Calculated properties

At the r²SCAN level, Ag substituting for Pt in PtNi3CuAl3 (space group P4mm) (1 in 4) shows an a-axis length of 2.877 angstrom, a c-axis lattice parameter of 11.80 angstrom, an average distance from the dopant site to its 14 nearest neighbors of 2.793 angstrom and a change in average atomic volume of 0.619 %.

At the WC level, Mg_Al (q = 0) in MgLuAlO₄ (space group R3m) (28 atoms per supercell) shows a total spin moment ms of the cell of 0.997 μ_B and a largest local spin magnetic moment μ_spin of 0.083 μ_B.

At the MACE-MPA-0 (machine-learned potential) level, Cs₃HSe₂O₈ (space group C2/m) shows a ΔHf of -1.44 eV per atom.

According to rigid-ion Morse (force field), Li₂NiO₂ (space group P-3m1) has a cell volume per atom of 8.6 Å3/atom. Experiment gives Li2NiO2 (Immm) a volume of 9.39 Å³/atom (diffraction).

At the mBEEF level, V_Ta (q = 0) in Ta₂Nb₅ (space group C2/m) (28-atom simulation cell, Nb-rich chemical potentials) (remark: doubtful: it includes the strain energy of another functional's geometry) shows a formation energy E_f of 3.16 eV.

At the PBEsol level, V_Mn (q = 0) in YMn₄Al₈ (space group I4/mmm) (26 atoms per supercell) shows a density of electronic states g(E) within roughly 0.4 eV on either side of the Fermi level of 0.719 states/eV per atom.

At the r²SCAN level, WRu₃Al₂ (space group P4/mmm) shows a cell volume per atom of 13.8 Å3/atom.

According to BEEF-vdW, Si_Ga in W₂Rh₉Ga (space group P4/mmm) (1-in-4 replacement) (remark: doubtful: it includes the strain energy of another functional's geometry) has a ΔE_sub of -0.14 eV.

At the r2SCAN+D3(BJ) level, a (1 1 1) slab of L12 TaRh₃ (film thickness 17.8 Å) shows a theoretical band gap of 0.00 eV.

At the rMS-RPBEl level, TaRhNi4 (space group F-43m) shows a cell volume per atom of 11.9 Å3/atom.

According to PBEsol, Oᵢ (q = 0) in Pt₅Zn₆ (space group Immm) (33-atom simulation cell, Zn-rich chemical potentials) has a formation energy E_f of -0.37 eV.

According to r²SCAN, Zn_Cu in CuNbO₃ (space group P-1) (1-in-6 replacement) has a total spin moment ms of the cell of 1 μ_B and a largest local spin magnetic moment μ_spin of 0.230 μ_B.

According to BEEF-vdW, a (1 0 0) slab of BaAl₂Te₄ (space group P4/nbm) (film thickness 16.9 Å) has an electron affinity (EA) of 3.87 eV.

At the PBEsol level, BaGa₄O₇ (space group P6₃/m) shows a hole effective mass mh* harmonically averaged over directions of 1.719 m_0, a Voigt–Reuss–Hill shear modulus of 65.76 GPa, a modulus of elasticity (Hill average) of 170.9 GPa, an elastic constant C11 of 235.4 GPa, an elastic constant C12 of 113.4 GPa and an elastic constant C13 of 80.57 GPa.

At the PBEsol level, a (0001) slab of Mn₃Ga₄ (space group R-3m) (film thickness 13.0 Å) shows a surface energy per unit area of 1.51 J m-2.

At the r²SCAN level, MnPd₂Au₃Ni₆ (space group Pmm2) shows a magnetic moment per atom of 0.69 μB per atom.

According to LDA, the (11-20) surface of Ti4AlC2S (space group P-6m2) (4.7 Å film) has a density of electronic states g(E) within roughly 0.2 eV on either side of the Fermi level of 0.736 states/eV per atom.

At the PBEsol level, Zn_Al in In₃GaAl₂N₆ (space group C2) (1-in-8 replacement) shows a ΔE_sub of 4.19 eV.

At the r²SCAN level, a (1 1 0) slab of Co₂NiGa₃ (space group P4/mmm) (film thickness 3.9 Å) shows a WF of 4.57 eV.

According to HSE06, a (0 1 0) slab of Pb₂SnSSe₂ (space group Imm2) (film thickness 12.0 Å) has an average nearest-neighbor distance of 2.747 angstrom, a height difference between the highest and lowest nuclei in the film of 9.335 angstrom and a closest atom–atom distance of 2.703 angstrom.

At the HSE06 level, Hf_Ir (13-fold site) in Ir₃Si (space group I4/mcm) (1-in-24 replacement) shows a density of electronic states g(E) within roughly 0.4 eV on either side of the Fermi level of 0.345 states/eV per atom.

According to LDA, Al_Cd (site 5 of 5) in Cd₅Zn₂S₇ (space group P1) (1-in-10 replacement) (remark: doubtful: it includes the strain energy of another functional's geometry) has a ΔE_sub of 0.13 eV.

At the PBEsol level, post-perovskite NaZnF3 (space group Cmcm) shows a theoretical largest eigenvalue gap in the neighborhood of the Fermi level of 4.038 eV and a theoretical energy of the lowest unoccupied state relative to the highest occupied state of 4.038 eV.

At the HSE06 level, Ge substituting for Al in Ti5Al2C3 (space group R-3m) (1 in 8) shows a ΔE_sub of -0.53 eV.

According to DSH, Te_Al in Rh2O3(II)-type aluminum oxide (6.25% Te substitution) (remark: doubtful) has a theoretical largest eigenvalue gap in the neighborhood of the Fermi level of 3.466 eV. In the lab, undoped Al2O3 (hR10, R-3c) shows a band gap of 8.7 eV (ceramic, >99% purity).

According to HSE06+D3, a sheet of InAlS3 (space group Cmc21) (1 layer) has an ionization potential of 7.58 eV.

At the LDA level, sodium hexafluorostannate (space group P-31m) shows a theoretical largest eigenvalue gap in the neighborhood of the Fermi level of 4.956 eV and a theoretical energy of the lowest unoccupied state relative to the highest occupied state of 4.956 eV.

At the rSCAN level, Hf₂PtPb (space group P4/mmm) (remark: doubtful: it includes the strain energy of another functional's geometry) shows an E_mix (ref. Hf₃Pb and Pt₃Pb, both Pm-3m) of -328.5 meV atom⁻¹.

At the LDA level, the (100) surface of AgCu6 (space group Immm) (3.9 Å film) (remark: doubtful) shows a WF of 4.46 eV.

At the HSE06+D3 level, a sheet of HfZrS2Se2 (space group P21/m) (2 layers) shows an ionization potential of 6.45 eV.

At the r²SCAN level, the (110) surface of RuRh4Al5 (space group P4/mmm) (6.3 Å film) shows an average nearest-neighbor distance of 2.539 angstrom, a height difference between the highest and lowest nuclei in the film of 4.272 angstrom and a closest atom–atom distance of 2.496 angstrom.

At the PET-OMat-S (machine-learned potential) level, Ti₃MoIr (space group Cmcm) shows a bulk modulus K of 170 GPa.